DFT results

6H-ZnS (P63mc), +0.8% biaxial strain in the (0001) plane by PBEsol → relative change in the (0001) interplanar spacing -0.519 %
Cd2SSe (Cm, No. 8), shear strain of +4.5% between the [100] and [010] directions by r²SCAN → direction-averaged hole mass m_h (harmonic mean) 0.337 m0, energy relative to the unstrained structure 2.459 meV/atom, shear stress component 0.638 GPa
TiMoH (Amm2, No. 38), -2.4% biaxial (001) strain at constant perpendicular cell length by r²SCAN → near-Fermi-level density of states (DOS, window half-width ≈ 0.2 eV) 0.603 states/eV per atom, average band velocity magnitude at E_F 4.505 10⁵ m/s
Ti3SnO8 (C2/m), +1.2% biaxial strain in the (001) plane by GFN1-xTB (tight binding) → calculated VBM–CBM gap 1.49 eV
B2 CoFe by PW91 → cell volume per atom 11.6 Å³ per atom; vs experiment: volume = 11.66 Å³/atom (diffraction)
ZnCdSeTe (P3m1, No. 156), biaxial ε_∥ = +2%, (11-20) plane by Stillinger-Weber (force field) → cell volume per atom 28.6 Å³ per atom
InS, freestanding sheet, +4.5% uniaxial strain along the shortest lattice vector, other dimensions fixed by r²SCAN+D3(BJ) → ionisation energy 6.51 eV
Cd4SSe2Te (Pm) by Stillinger-Weber (force field) → minimum optical phonon frequency ω_min at the Γ point (imaginary modes negative) 67.49 1/cm
Al5P2As3 (R3m) by r²SCAN → minimum optical phonon frequency ω_min at the Γ point (imaginary modes negative) 60.56 1/cm
La4TiCAs4 (P-6m2, No. 187) by optB86b-vdW (remark: doubtful: it includes the strain energy of another functional's geometry) → E_form -0.68 eV per atom
HfS2 (Fd-3m, No. 227) by r²SCAN → Hill-averaged Poisson ratio 0.225, v_L (polycrystal) 4.004 km s⁻¹, speed of sound (shear waves, polycrystal) 2.386 km s⁻¹, elastic Debye temperature θ_D 276.7 K
HfMo2N3 (P63/mmc, No. 194) by SevenNet-l3i5 (machine-learned potential) → minimum optical phonon frequency ω_min at the Γ point (imaginary modes negative) 43.95 1/cm
NbReS4 (P-6m2, No. 187) by MS2 → near-Fermi-level density of states (DOS, window half-width ≈ 0.2 eV) 0.703 states/eV per atom
Mg2Cd2CaZnS6 (Cm) by LDA (remark: doubtful: it includes the strain energy of another functional's geometry) → E_form -1.17 eV per atom
trigonal Te (P3121), -0.75% biaxial strain in the (10-10) plane by PBE → c 5.912 Å, crystallographic density D_x 6.081 g/cm³, average nearest-neighbor distance 2.889 Å, minimum distance from Te to its nearest neighbors 2.887 Å, longest Te bond length in the first coordination shell 2.893 Å, relative change in the (10-10) interplanar spacing 0.891 %; vs experiment: unstrained Te (hexagonal A8, P3121): a = 4.456, c = 5.927 Å (293 K); unstrained Te (hexagonal-rhombohedral, metallic, P3121): density = 6.24 g/cm³
InGa2AlSe6 (Cm) by PBE → direction-averaged hole mass m_h (harmonic mean) 0.816 m0